DFT results

CeCoSb2 (P4/nmm) / r²SCAN (remark: doubtful) / magnetic moment: 0.15 μ_B/atom
Ca2RhF8 (C2/m), (001) surface, 12.7 Å film / HSE12s / magnetic moment: 0.09 μ_B/atom
Cu3Au-type MnPd3 / GGA-PBEsol / magnetic moment: 1.08 μ_B/atom
FeCoNi4 (Pmm2) / SOGGA / magnetic moment: 1.15 μ_B/atom
BaLaCo2O5 (P4/mmm) / GGA-PBEsol / magnetic moment: 0.40 μ_B/atom
CrPd2O6 (C2/m) / rVV10 / magnetic moment: 0.22 μ_B/atom
double perovskite Ca2FeMoO6(010) surface, 5.5 Å film / r²SCAN / magnetic moment: 0.40 μ_B/atom
Ba2TiMnSe6, (10-10)-cut slab, about 12 Å thick / DFT-LDA (remark: not the ground state) / magnetic moment: 0.28 μ_B/atom
Co2PdPtNi5 (Cm) / HSE12 (remark: doubtful: the cell isn't fully relaxed) / magnetic moment: 1.14 μ_B/atom
EuFe5 (P6/mmm) / GGA-PBEsol / magnetic moment: 2.56 μ_B/atom
MnFeCoNi (P3m1) / BEEF-vdW / magnetic moment: 0.48 μ_B/atom [lab value: MnFeCoNi (fcc, Fm-3m): saturation moment per atom = 0.19 μB (as-cast, not at 0 K)]
CrIr5 (Cmmm) / r²SCAN+SOC / magnetic moment: 0.18 μ_B/atom
Co5Al (P-62m), (10-10) surface, 3.7 Å film / HSE (remark: doubtful: the cells may be in different spin or electronic states, so their differences needn't come from the stated change) / magnetic moment: 1.61 μ_B/atom
Ru5Co2 (R-3m), (11-20) surface, 6.6 Å film / GGA-PBEsol / magnetic moment: 0.44 μ_B/atom
Nb5Cr4Fe(101) surface (P4/mmm), 6.0 Å film / optB88-vdW / magnetic moment: 0.80 μ_B/atom
HoCoGe2(001) surface (Cmcm), 4.1 Å film / N12 / magnetic moment: 0.84 μ_B/atom
GdAu2In (Fm-3m) / MS-PBEl / magnetic moment: 1.79 μ_B/atom
Mn2CoSb (F-43m) / vdW-DF-cx / magnetic moment: 1.00 μ_B/atom [lab value: saturation moment per atom = 0.98 μB (polycrystal, 5 K, SQUID)]
Ce4Cu4O4Te3S (I4mm) / GGA-PBEsol / magnetic moment: 0.25 μ_B/atom
Fe2CoNi3(100) surface (Cmmm), 5.2 Å film / r²SCAN+rVV10 / magnetic moment: 1.71 μ_B/atom
strontium iron niobate(010) surface (P2_1/c), 5.6 Å film / GGA-PBEsol (remark: not the ground state) / magnetic moment: 0.50 μ_B/atom
Fe2Pd8Al(100) surface (C2/m), 6.6 Å film / r²SCAN / magnetic moment: 0.79 μ_B/atom
Rb2NaMnF6, (100)-cut slab, about 12 Å thick / r²SCAN / magnetic moment: 0.40 μ_B/atom
ScHfSn, (100) film, about 8 Å thick ({110} on the underlying tetragonal axes), with Ti for the outermost Sc / HSE / magnetic moment: 0.22 μ_B/atom